Simulation summary

[vdW-DF3-opt2] sillenite-type Bi12TiO20: lattice parameter a = 10.194 Å [experiment: a = 10.188 Å (X-ray diffraction)]
[BLYP] orthoferrite TmFeO3: lattice parameter a = 5.652 Å, unit-cell parameter b = 7.724 Å, unit-cell parameter c = 5.276 Å [experiment: a = 5.576, b = 7.584, c = 5.251 Å (diffraction, on the paper's own axes)]
[r²SCAN] Nd2Te3 (Pnma): lattice parameter a = 12.353 Å, unit-cell parameter b = 4.438 Å, unit-cell parameter c = 12.070 Å [experiment: a = 12.186, b = 4.387, c = 11.869 Å (153 K, diffraction, on the paper's own axes)]
[revTPSS] Sr2CdGe2OS6 (P-421m): lattice parameter a = 9.687 Å, unit-cell parameter c = 6.229 Å [experiment: a = 9.608 Å (tetragonal)]
[r²SCAN+D4] Al2Mo3O12 (P21/c): lattice parameter a = 15.396 Å, unit-cell parameter b = 9.029 Å, unit-cell parameter c = 15.355 Å, lattice parameter β = 109.14 degrees
[vdW-DF-cx] γ-Ag2WO4 (Fd-3m): lattice parameter a = 9.307 Å [experiment: a = 9.335 Å (powder X-ray diffraction)]
[rVV10] Tl2O3 (Ia-3): lattice parameter a = 10.811 Å [experiment: a = 10.59 Å (D5_3 (bixbyite type), diffraction)]
[AM05] HgTe (F-43m): lattice parameter a = 6.538 Å [experiment: a = 6.462 Å]
[revPBE+D3] stibiocolumbite (NbSbO4): lattice parameter a = 5.574 Å, unit-cell parameter b = 4.911 Å, unit-cell parameter c = 11.847 Å [experiment: a = 5.557, b = 4.932, c = 11.795 Å (diffraction, on the paper's own axes)]
[revPBE+D3] Ba4Ge3S9Cl2 (P6_3): lattice parameter a = 9.744 Å, unit-cell parameter c = 12.003 Å [experiment: a = 9.82, c = 12.054 Å (hexagonal)]
[BLYP] almandine (Fe3Al2Si3O12): lattice parameter a = 11.744 Å [experiment: a = 11.526 Å (almandine)]
[r²SCAN0] cubic SiP2O7 (Pa-3): lattice parameter a = 7.625 Å [experiment: a = 7.46 Å (cubic high-temperature form, X-ray powder diffraction)]
[RPBE] bcc Ba: lattice parameter a = 5.153 Å [experiment: a = 5.03 Å (bcc)]
[r²SCAN] B2 RhAl (Pm-3m): lattice parameter a = 2.982 Å [experiment: a = 2.981 Å (B2)]
[r²SCAN+D4] KCl: lattice parameter a = 6.269 Å [experiment: a = 6.28 Å (298 K, x-ray diffraction)]
[revPBE] Heusler Ni2MnSn: lattice parameter a = 6.104 Å [experiment: a = 6.052 Å (L2_1)]
[PBEsol] CuB2O4 (I-42d): lattice parameter a = 11.483 Å, unit-cell parameter c = 5.621 Å [experiment: a = 11.497, c = 5.629 Å (single crystal, 298 K, single-crystal X-ray diffraction)]
[r²SCANh] beta-SrCN2 (R-3m): lattice parameter a = 3.971 Å, unit-cell parameter c = 15.070 Å [experiment: a = 3.973, c = 15.028 Å (293 K, diffraction)]
[HSEsol] orthorhombic FeSe2: lattice parameter a = 4.700 Å, unit-cell parameter b = 5.703 Å, unit-cell parameter c = 3.559 Å [experiment: a = 4.789, b = 5.777, c = 3.579 Å (148 K, diffraction, on the paper's own axes)]
[HSEsol] GdIn3 (Pm-3m): lattice parameter a = 4.588 Å [experiment: a = 4.61 Å (AuCu3 type, X-ray diffraction)]
[r²SCANh] rock salt EuSe: lattice parameter a = 6.177 Å [experiment: a = 6.191 Å]
[r²SCAN+rVV10] Th3N4 (R-3m): lattice parameter a = 3.868 Å, unit-cell parameter c = 27.270 Å [experiment: a = 3.871, c = 27.385 Å (Al4C3 type, 298 K, X-ray powder diffraction)]
[B3LYP] rock salt UN: lattice parameter a = 5.006 Å [experiment: a = 4.889 Å (face-centred cubic)]
[MS2] B2 TiCo: lattice parameter a = 2.984 Å [experiment: a = 2.992 Å (X-ray diffraction)]